Computed values

* CoPt2Ni4 (C2/m): GGA-PBEsol a 8.459 angstrom, unit cell dimension b 2.614 angstrom, unit-cell edge length c 7.574 angstrom, ρ_calc 13.60 g/cm3, mean nearest-neighbour distance 2.485 angstrom, β angle of the conventional unit cell 94.57 °
* Fe6ZrGe4 (R-3m): r²SCAN (remark: not the ground state) a 5.086 angstrom, unit-cell edge length c 20.29 angstrom, ρ_calc 7.854 g/cm3, mean nearest-neighbour distance 2.518 angstrom, min. internuclear distance 2.490 angstrom [observed: a = 5.076, c = 20.086 Å (powder X-ray diffraction)]
* KNaHgTe2 (I-4m2): r²SCAN a 4.689 angstrom, unit-cell edge length c 15.32 angstrom
* ScY₄S₄ (I4/m): r²SCAN a 8.515 angstrom, unit-cell edge length c 5.488 angstrom
* Hf4NiSi (I422): r²SCAN a 6.416 angstrom, unit-cell edge length c 5.319 angstrom
* V3B2 (P4/mbm), Ir substituting for V (12-fold site), 1 in 18: r²SCAN a 5.703 angstrom, unit-cell edge length c 3.015 angstrom, avg. dopant–NN distance (12 neighbors) 2.517 angstrom, ΔV/V (per-atom volumes) 0.341 %
* ZnMoNbTi (P4mm): r²SCAN a 3.261 angstrom, unit-cell edge length c 6.025 angstrom, ρ_calc 7.827 g/cm3, mean nearest-neighbour distance 2.735 angstrom, min. internuclear distance 2.727 angstrom
* zinc-blende ZnS (F-43m): r²SCAN a 5.389 angstrom [observed: a = 5.4 Å (sphalerite)]
* Ti₇CN₆ (C2/m): r²SCAN a 9.958 angstrom, unit cell dimension b 3.001 angstrom, unit-cell edge length c 9.008 angstrom
* Zn₄Y₃Mg (R3̄m): r²SCAN a 4.913 angstrom, unit-cell edge length c 24.53 angstrom
* α-V2O5 (Pmmn): GGA-PBEsol a 3.537 angstrom, unit cell dimension b 11.51 angstrom, unit-cell edge length c 4.370 angstrom [observed: a = 11.52 Å (oP14, on the paper's own axes)]
* In₂BaAs₂ (P2/m), substitutional selenium on the arsenic site (site 2 of 4), doped with 6.25% selenium: r²SCAN a 10.35 angstrom, unit cell dimension b 4.381 angstrom, unit-cell edge length c 13.43 angstrom, avg. dopant–NN distance (3 neighbors) 2.836 angstrom, ΔV/V (per-atom volumes) 0.781 %
* ordered Cd₀.₈Hg₀.₂S₀.₂Te₀.₈ (R3m), substitutional bromine on the sulfur site, 1/4 substitution: r²SCAN a 4.602 angstrom, unit-cell edge length c 55.54 angstrom, avg. dopant–NN distance (4 neighbors) 3.024 angstrom, ΔV/V (per-atom volumes) 2.254 %
* Mg2MnO3 (Immm): r²SCAN a 3.014 angstrom, unit cell dimension b 4.286 angstrom, unit-cell edge length c 9.132 angstrom
* Pd₉VNb₂ (P4/mmm), substitutional molybdenum on the niobium site, 1/4 substitution: r²SCAN a 3.937 angstrom, unit-cell edge length c 11.73 angstrom, avg. dopant–NN distance (12 neighbors) 2.786 angstrom, ΔV/V (per-atom volumes) -0.350 %
* IrLaCaSr₂ (P4/mmm), substitutional nickel on the iridium site, 1/6 substitution: r²SCAN a 6.071 angstrom, unit-cell edge length c 5.492 angstrom, avg. dopant–NN distance (6 neighbors) 2.957 angstrom, ΔV/V (per-atom volumes) -0.057 %
* copper(I) dicyanamide (Cmcm): r²SCAN+D3(BJ) a 3.391 angstrom, unit cell dimension b 5.821 angstrom, unit-cell edge length c 15.62 angstrom [observed: a = 3.563, b = 6.111, c = 15.259 Å (293 K, powder X-ray diffraction, on the paper's own axes)]
* Sb₃Te₂ (R3̄m), substitutional iodine on the tellurium site, 1/26 substitution: r²SCAN a 4.239 angstrom, unit-cell edge length c 31.35 angstrom, avg. dopant–NN distance (6 neighbors) 3.430 angstrom, ΔV/V (per-atom volumes) 1.000 %
* AlZr₃C₂ MAX phase (P6₃/mmc), substitutional lead on the zirconium site (6-fold site), 1/18 substitution: r²SCAN a 3.349 angstrom, unit-cell edge length c 19.95 angstrom, avg. dopant–NN distance (6 neighbors) 2.492 angstrom, ΔV/V (per-atom volumes) 0.876 %
* BiTe₂Br₄ (P1̄), substitutional iodine on the tellurium site (site 2 of 2), 1/8 substitution: r²SCAN+D3(BJ) a 7.249 angstrom, unit cell dimension b 7.718 angstrom, unit-cell edge length c 9.492 angstrom, avg. dopant–NN distance (2 neighbors) 2.870 angstrom, ΔV/V (per-atom volumes) 4.394 %
* SnCd₄S₃Te₂ (Cm): r²SCAN a 7.076 angstrom, unit cell dimension b 4.085 angstrom, unit-cell edge length c 16.81 angstrom
* Ga₂CuPd₃ (Ibam): r²SCAN a 5.118 angstrom, unit cell dimension b 13.15 angstrom, unit-cell edge length c 5.202 angstrom, ρ_calc 9.911 g/cm3, mean nearest-neighbour distance 2.494 angstrom, min. internuclear distance 2.473 angstrom
* InPd₇, (100) thin film, thickness ≈ 8 Å: GGA-PBEsol a 3.917 angstrom, unit cell dimension b 15.71 angstrom, mean nearest-neighbour distance 2.724 angstrom, thickness between the outermost atoms 6.043 angstrom
* WHfN (P3m1): r²SCAN a 3.123 angstrom, unit-cell edge length c 4.825 angstrom
* Al₃Cu₄PtCo₂ (P3m1): r²SCAN a 4.062 angstrom, unit-cell edge length c 9.998 angstrom
* CuBaP₂O₇ (P1̄), substitutional strontium on the barium site, 1/4 substitution: r²SCAN a 5.221 angstrom, unit cell dimension b 7.349 angstrom, unit-cell edge length c 7.527 angstrom, avg. dopant–NN distance (10 neighbors) 2.817 angstrom, ΔV/V (per-atom volumes) -2.151 %
* cobalt arsenide sulfide (Pmn2₁): r²SCAN a 3.466 angstrom, unit cell dimension b 4.585 angstrom, unit-cell edge length c 5.547 angstrom, ρ_calc 6.250 g/cm3, mean nearest-neighbour distance 2.269 angstrom, min. internuclear distance 2.246 angstrom [observed: CoAsS (cobaltite, Pca21): density 6.3 g/cm³ (given as specific gravity)]
* zinc orthosilicate-II: GGA-PBEsol a 7.019 angstrom, unit-cell edge length c 6.427 angstrom [observed: a = 7.007, c = 6.464 Å (diffraction structure refinement)]
* WTaZr₃C₅ (Cm): r²SCAN a 5.620 angstrom, unit cell dimension b 3.245 angstrom, unit-cell edge length c 13.32 angstrom
* BeAg2SiSe4 (I-4): r²SCAN a 5.907 angstrom, unit-cell edge length c 10.24 angstrom
* indium sulphide (Pbam), substitutional phosphorus on the sulfur site (site 2 of 3), 1/24 substitution: r²SCAN+D3(BJ) a 9.447 angstrom, unit cell dimension b 13.24 angstrom, unit-cell edge length c 3.817 angstrom, avg. dopant–NN distance (3 neighbors) 2.536 angstrom, ΔV/V (per-atom volumes) -0.305 %
* ZnTe (F-43m), Ru substituting for Zn, 1 in 16: r²SCAN a 6.108 angstrom, avg. dopant–NN distance (4 neighbors) 2.617 angstrom, ΔV/V (per-atom volumes) -0.274 %